Simulation summary

According to HSE06, orthorhombic K2TlBr3(001) surface [#71] (7.0 Å film) has a surface energy σ of 0.23 J/m^2. At the LDA level, the (010) surface of Ga2S2Te [Cc] (6.9 Å film) shows an electron affinity χ of 4.57 eV. According to HSE06, orthorhombic ordered MnP0.5As0.5(010) surface [#31] (10.6 Å film) has an average DOS within approximately ±0.2 eV of the Fermi level of 0.367 states/eV per atom, a spin polarization near the Fermi level of -18.96 % and a maximum site-projected spin moment of 3.436 μB. According to r2SCAN-L, Nb substituting for Cr (NbCr) in L12 CrPt3 (1 in 8) (remark: doubtful) has a net μ_spin per cell of 20.69 μB. At the PBEsol level, the neutral Cu vacancy (VCu) in orthorhombic ScCuB [#63] (30-atom cell) shows an average DOS within approximately ±0.4 eV of the Fermi level of 0.412 states/eV per atom. According to HSE06, clinopyroxene CaZnGe2O6 [#15] has an a-axis length of 10.19 Å, a length of lattice vector b of 9.034 Å, a c of 5.448 Å, a mass density of 4.764 g/cm3, a ⟨d_NN⟩ of 1.830 Å and an angle β between the conventional lattice vectors a and c of 105.5 deg. In experiments on CaZnGe2O6 (C2/c), a = 10.166, b = 9.01, c = 5.437 Å (published diffraction cell, on the paper's own axes). According to r2SCAN, K substituting for Ba (KBa) in cubic BaYB12 [#225] (1 in 4) has an average DOS within approximately ±0.4 eV of the Fermi level of 0.062 states/eV per atom. At the HISS level, tetragonal LuPO4(001) surface [#88] (13.7 Å film) shows an ionization energy of 9.20 eV. At the HSEsol level, tetragonal AmOCl(100) surface [#129] (7.9 Å film) shows a maximum site-projected spin moment of 5.362 μB. According to r2SCAN, a neutral C interstitial in HfMoSi [Pnma] (24-atom cell, from the pure elements) has an energy of formation of 1.41 eV. At the PBEsol level, rhombohedral Ag3Cu [#166] shows an atomic volume of 15.4 Å³/atom. At the r2SCAN level, Zr2PdNiGe4 [Pm] shows an average DOS within approximately ±0.4 eV of the Fermi level of 0.365 states/eV per atom. At the LDA level, Ti2Br4ICl [Pm] (remark: doubtful: it includes the strain energy of another functional's geometry) shows a ΔE_f of -1.56 eV atom⁻¹. At the r2SCAN level, LaCr4Se8 [R-3m] shows an average DOS within approximately ±0.4 eV of the Fermi level of 0.299 states/eV per atom, a spin polarization near the Fermi level of 78.01 % and a maximum site-projected spin moment of 3.071 μB. At the HSE06 level, trigonal Nb4V2C3 [#157] (remark: doubtful: it includes the strain energy of another functional's geometry) shows a ΔE_f of -0.60 eV atom⁻¹. According to r2SCAN, Pb substituting for Ag (PbAg) in rhombohedral Ag3AuSe2 [#155] (1 in 12) has a computed energy gap between occupied and unoccupied states of 0.000 eV. At the r2SCAN+D3(BJ) level, the (010) surface of Li3AlGa2O6 [Cm] (9.2 Å film) shows an electron affinity χ of 3.75 eV. At the r2SCAN level, monoclinic Sc4Pd2HgIn [#12] shows a computed bandgap of 0.00 eV. At the HSE06 level, orthorhombic Ca2MgNi2 [#71] shows an average DOS within approximately ±0.2 eV of the Fermi level of 0.371 states/eV per atom. At the r2SCAN level, tetragonal CdSiP2 [#122] shows an elastic stiffness constant C44 of 58.57 GPa, an isotropic Poisson ratio (VRH) of 0.280, a polycrystalline P-wave velocity of 5.967 km/s, a polycrystalline shear wave velocity of 3.296 km/s and a Debye characteristic temperature from elastic data of 394.9 K. As measured, it has a Debye temperature of 282 K (chalcopyrite). According to HSE06, tetragonal K2CdGeO4(100) surface [#82] (14.7 Å film) has a computed bandgap of 3.56 eV. At the HSE06 level, trigonal SrPt2CuSi2(10-10) surface [#164] (10.8 Å film) (remark: doubtful: it includes the strain energy of another functional's geometry) shows a surface energy σ of 1.61 J/m^2. According to PBEsol, tetragonal SrRh2B2N [#139] has an average DOS within approximately ±0.4 eV of the Fermi level of 0.293 states/eV per atom. According to rev-vdW-DF2, cubic CuTeSe [#198] (remark: doubtful: it includes the strain energy of another functional's geometry) has a ΔE_f of -0.05 eV atom⁻¹.